{"compound": "Ge1 Si1", "space_group": "#194", "method": "PET-MAD-S 1.6 (machine-learned potential)", "Voigt–Reuss–Hill shear modulus [GPa]": 32.68, "Young's modulus E in the Hill approximation [GPa]": 86.79, "energy relative to the P3m1 phase [meV atom⁻¹]": 478.4}
{"compound": "open-framework Si (Si24)", "method": "PBEsol", "Voigt–Reuss–Hill shear modulus [GPa]": 46.38, "Young's modulus E in the Hill approximation [GPa]": 117.0, "νH": 0.261, "empirically estimated Vickers hardness [GPa]": 7.004, "longitudinal sound speed in the polycrystalline material [km/s]": 8.144, "observed": "Si (Fd-3m): shear modulus = 66.6 GPa (isotropic aggregate from single-crystal data), longitudinal speed of sound = 9.05 km/s; Si (diamond cubic, Fd-3m): Poisson's ratio = 0.28 (300 K, (100) orientation); Si (diamond, Fd-3m): Knoop hardness = 1150 kgf/mm² (300 K); Si (phase not stated): Young's modulus = 165 GPa (melt-infiltrated phase in SiC/SiC composite matrix, nanoindentation)"}
{"compound": "Cs1 O2 V1", "space_group": "#123", "method": "MACE-MPA-0 (machine-learned potential)", "remark": "not the ground state", "Voigt–Reuss–Hill shear modulus [GPa]": 18.88, "Young's modulus E in the Hill approximation [GPa]": 50.89, "C11 [GPa]": 119.1, "C12 [GPa]": 55.92, "C13 [GPa]": 31.68, "C33 [GPa]": 62.95}
{"compound": "In4PAsSb2", "space_group": "R3m", "method": "SevenNet-0 (machine-learned potential)", "Voigt–Reuss–Hill shear modulus [GPa]": 12.38, "Young's modulus E in the Hill approximation [GPa]": 33.59, "C11 [GPa]": 54.64, "C12 [GPa]": 29.63, "C13 [GPa]": 29.88, "C33 [GPa]": 62.85}
{"compound": "S1 Te1 Zn2", "space_group": "#156", "method": "Stillinger-Weber (force field)", "Voigt–Reuss–Hill shear modulus [GPa]": 34.84, "Young's modulus E in the Hill approximation [GPa]": 93.43, "C11 [GPa]": 176.0, "C12 [GPa]": 89.83, "C13 [GPa]": 63.78, "C33 [GPa]": 120.0}
{"compound": "Au1 Li3 O1", "space_group": "#221", "method": "PBEsol", "Voigt–Reuss–Hill shear modulus [GPa]": 36.37, "Young's modulus E in the Hill approximation [GPa]": 89.90, "C11 [GPa]": 93.11, "C12 [GPa]": 38.54, "C44 [GPa]": 44.09}
{"compound": "w-BN", "method": "optB88-vdW", "Voigt–Reuss–Hill shear modulus [GPa]": 385.1, "Young's modulus E in the Hill approximation [GPa]": 860.6, "C11 [GPa]": 931.3, "C12 [GPa]": 130.8, "C13 [GPa]": 58.23, "observed": "BN (cubic, F-43m): shear modulus = 409 GPa; BN (hexagonal, P63/mmc): Young's modulus = 84 GPa (ceramic)"}
{"compound": "Hf1 Si8 Ti3", "space_group": "#25", "method": "PET-OMAD-S (machine-learned potential)", "Voigt–Reuss–Hill shear modulus [GPa]": 97.56, "Young's modulus E in the Hill approximation [GPa]": 235.1, "νH": 0.205, "longitudinal sound speed in the polycrystalline material [km/s]": 7.075, "transverse acoustic velocity vT in polycrystalline form [km/s]": 4.311, "elastic-constant Debye temperature TD [K]": 582.5}
{"compound": "galena (PbS)", "space_group": "#225", "method": "MACE-MPA-0 (machine-learned potential)", "Voigt–Reuss–Hill shear modulus [GPa]": 25.23, "Young's modulus E in the Hill approximation [GPa]": 64.80, "C11 [GPa]": 112.9, "C12 [GPa]": 18.52, "C44 [GPa]": 16.14, "νH": 0.284, "observed": "shear modulus = 32.6 GPa (galena, 293 K), Young's modulus = 70.2 GPa (300 K, from measured sound speeds, ultrasonic pulse-echo), C11 = 127 GPa (rock salt, 300 K), C12 = 29.8 GPa (galena, single crystal, 298 K), C44 = 23 GPa (300 K), Poisson's ratio = 0.27 (cubic, polycrystal, 293 K)"}
{"compound": "Cd1 Mg1 O6 Zn4", "space_group": "#156", "method": "CHGNet 0.3.0 (machine-learned potential)", "Voigt–Reuss–Hill shear modulus [GPa]": 29.81, "Young's modulus E in the Hill approximation [GPa]": 81.74, "C11 [GPa]": 145.2, "C12 [GPa]": 86.65, "C13 [GPa]": 81.08, "C33 [GPa]": 164.6}
{"compound": "Co1 Fe1 Mn2", "space_group": "#216", "method": "PET-OMat-S (machine-learned potential)", "Voigt–Reuss–Hill shear modulus [GPa]": 61.05, "Young's modulus E in the Hill approximation [GPa]": 163.8, "C11 [GPa]": 199.3, "C12 [GPa]": 159.5, "C44 [GPa]": 123.5, "νH": 0.342}
{"compound": "Fe3 Ni5 Pt4", "space_group": "#47", "method": "EAM (force field)", "Voigt–Reuss–Hill shear modulus [GPa]": 54.03, "Young's modulus E in the Hill approximation [GPa]": 148.2, "νH": 0.372, "longitudinal sound speed in the polycrystalline material [km/s]": 4.300, "transverse acoustic velocity vT in polycrystalline form [km/s]": 1.942, "elastic-constant Debye temperature TD [K]": 284.8}
{"compound": "C2 Hf1 Si1", "space_group": "#115", "method": "PBE", "Voigt–Reuss–Hill shear modulus [GPa]": 43.49, "Young's modulus E in the Hill approximation [GPa]": 120.0, "C11 [GPa]": 310.4, "C12 [GPa]": 58.85, "C13 [GPa]": 122.8, "C33 [GPa]": 274.4}
{"compound": "cubic fluorite SnO2", "method": "rigid-ion Morse (force field)", "Voigt–Reuss–Hill shear modulus [GPa]": 99.45, "Young's modulus E in the Hill approximation [GPa]": 261.1, "ΔE relative to the rutile structure [meV atom⁻¹]": 312.0, "observed": "SnO2 (P42/mnm): shear modulus = 98 GPa (polycrystal, ultrasonic), Young's modulus = 233 GPa"}
{"compound": "N2 O1 Si2", "space_group": "#44", "method": "MACE-MPA-0 (machine-learned potential)", "Voigt–Reuss–Hill shear modulus [GPa]": 89.05, "Young's modulus E in the Hill approximation [GPa]": 229.5, "νH": 0.288, "longitudinal sound speed in the polycrystalline material [km/s]": 10.60, "transverse acoustic velocity vT in polycrystalline form [km/s]": 5.777, "elastic-constant Debye temperature TD [K]": 827.3, "observed": "N2 O1 Si2 (Cmc21): shear modulus = 90.6 GPa (polycrystal, 100% dense, ultrasonic pulse-echo overlap and resonance), Young's modulus = 220 GPa (ceramic, hot-pressed), Poisson's ratio = 0.2 (ceramic, extrapolated to zero porosity, MgO additive, ultrasonic phase comparison)"}
{"compound": "LiNbO3-type LiTaO3", "method": "vdW-DF", "Voigt–Reuss–Hill shear modulus [GPa]": 74.85, "Young's modulus E in the Hill approximation [GPa]": 185.1, "C11 [GPa]": 215.0, "C12 [GPa]": 54.89, "C13 [GPa]": 69.47, "C33 [GPa]": 237.2, "observed": "shear modulus = 92.02 GPa (trigonal, 298 K, Hill average of single-crystal elastic constants), Young's modulus = 200 GPa (approximate value), C11 = 233 GPa (trigonal, single crystal), C12 = 47 GPa (single crystal, 298 K), C13 = 80 GPa (trigonal, single crystal, constant electric field), C33 = 275 GPa (single crystal, 298 K)"}
{"compound": "Pb3 Si5", "space_group": "#156", "method": "PET-MAD-S 1.6 (machine-learned potential)", "Voigt–Reuss–Hill shear modulus [GPa]": 14.43, "Young's modulus E in the Hill approximation [GPa]": 38.36, "C11 [GPa]": 82.39, "C12 [GPa]": 31.57, "C13 [GPa]": 20.64, "C33 [GPa]": 45.47}
{"compound": "Cd1 O1", "space_group": "#194", "method": "PET-OMAD-S (machine-learned potential)", "Voigt–Reuss–Hill shear modulus [GPa]": 25.46, "Young's modulus E in the Hill approximation [GPa]": 71.82, "C11 [GPa]": 177.0, "C12 [GPa]": 105.1, "C13 [GPa]": 94.03, "C33 [GPa]": 275.4}
{"compound": "Ag1 Bi2 In1", "space_group": "#71", "method": "PET-OMAD-S (machine-learned potential)", "Voigt–Reuss–Hill shear modulus [GPa]": 11.92, "Young's modulus E in the Hill approximation [GPa]": 33.38, "νH": 0.401, "longitudinal sound speed in the polycrystalline material [km/s]": 2.696, "transverse acoustic velocity vT in polycrystalline form [km/s]": 1.097, "elastic-constant Debye temperature TD [K]": 123.5}
{"compound": "Al2 Ba1 O6 Sn1", "space_group": "#146", "method": "MACE-MPA-0 (machine-learned potential)", "Voigt–Reuss–Hill shear modulus [GPa]": 65.35, "Young's modulus E in the Hill approximation [GPa]": 169.9, "C11 [GPa]": 294.2, "C12 [GPa]": 112.4, "C13 [GPa]": 48.58, "C33 [GPa]": 274.6}
{"compound": "rock-salt CaS", "method": "PET-OMAD-S (machine-learned potential)", "Voigt–Reuss–Hill shear modulus [GPa]": 40.14, "Young's modulus E in the Hill approximation [GPa]": 98.94, "C11 [GPa]": 134.7, "C12 [GPa]": 25.07, "C44 [GPa]": 32.52, "νH": 0.232}
{"compound": "Fe3 Ni5 Zn2", "space_group": "#123", "method": "MACE-MPA-0 (machine-learned potential)", "Voigt–Reuss–Hill shear modulus [GPa]": 69.87, "Young's modulus E in the Hill approximation [GPa]": 183.3, "C11 [GPa]": 258.3, "C12 [GPa]": 63.13, "C13 [GPa]": 151.3, "C33 [GPa]": 235.8}
{"compound": "InGaAl2Sb4", "space_group": "P-4m2", "method": "PBE", "Voigt–Reuss–Hill shear modulus [GPa]": 26.10, "Young's modulus E in the Hill approximation [GPa]": 65.63, "C11 [GPa]": 84.81, "C12 [GPa]": 17.80, "C13 [GPa]": 32.73}
{"compound": "BaSr2Zr3O9", "space_group": "P-3m1", "method": "rigid-ion Morse (force field)", "Voigt–Reuss–Hill shear modulus [GPa]": 101.4, "Young's modulus E in the Hill approximation [GPa]": 256.4, "C11 [GPa]": 309.4, "C12 [GPa]": 103.7, "C13 [GPa]": 130.5, "C33 [GPa]": 280.8}
{"compound": "CSi2", "space_group": "P-3m1", "method": "GFN1-xTB (tight binding)", "remark": "doubtful: it relaxed to a cell whose proportions differ from the given one's by over 8%", "Voigt–Reuss–Hill shear modulus [GPa]": 69.38, "Young's modulus E in the Hill approximation [GPa]": 177.6, "C11 [GPa]": 217.8, "C12 [GPa]": 67.41, "C13 [GPa]": 89.32, "C33 [GPa]": 305.6}
{"compound": "TiMoS4", "space_group": "P-6m2", "method": "GFN1-xTB (tight binding)", "remark": "doubtful: it relaxed to a cell whose proportions differ from the given one's by over 8%", "Voigt–Reuss–Hill shear modulus [GPa]": 18.53, "Young's modulus E in the Hill approximation [GPa]": 49.92, "C11 [GPa]": 138.9, "C12 [GPa]": 49.66, "C13 [GPa]": 15.27}
{"compound": "beta-MgCl2", "method": "rVV10", "Voigt–Reuss–Hill shear modulus [GPa]": 13.22, "Young's modulus E in the Hill approximation [GPa]": 33.65, "νH": 0.273}
{"compound": "Co1 Mn1 Ni2", "space_group": "#47", "method": "PET-OMat-S (machine-learned potential)", "Voigt–Reuss–Hill shear modulus [GPa]": 70.81, "Young's modulus E in the Hill approximation [GPa]": 184.5}
{"compound": "CoCuAl2", "space_group": "Fm-3m", "method": "MACE-MPA-0 (machine-learned potential)", "Voigt–Reuss–Hill shear modulus [GPa]": 60.75, "Young's modulus E in the Hill approximation [GPa]": 162.5, "C11 [GPa]": 203.1, "C12 [GPa]": 148.0, "C44 [GPa]": 102.4, "νH": 0.337}
{"compound": "Fe4 Mn1 Ta1", "space_group": "#187", "method": "SevenNet-l3i5 (machine-learned potential)", "Voigt–Reuss–Hill shear modulus [GPa]": 75.83, "Young's modulus E in the Hill approximation [GPa]": 193.2, "C11 [GPa]": 249.4, "C12 [GPa]": 90.85, "C13 [GPa]": 84.63, "C33 [GPa]": 263.4}
{"compound": "C1 Nb1 W1", "space_group": "#160", "method": "PET-MAD-S 1.6 (machine-learned potential)", "Voigt–Reuss–Hill shear modulus [GPa]": 81.41, "Young's modulus E in the Hill approximation [GPa]": 221.0, "C11 [GPa]": 403.4, "C12 [GPa]": 165.6, "C13 [GPa]": 193.0, "C33 [GPa]": 416.1}
{"compound": "Ca2 O6 Sc1 Ta1", "space_group": "#25", "method": "MACE-MPA-0 (machine-learned potential)", "Voigt–Reuss–Hill shear modulus [GPa]": 48.50, "Young's modulus E in the Hill approximation [GPa]": 125.7}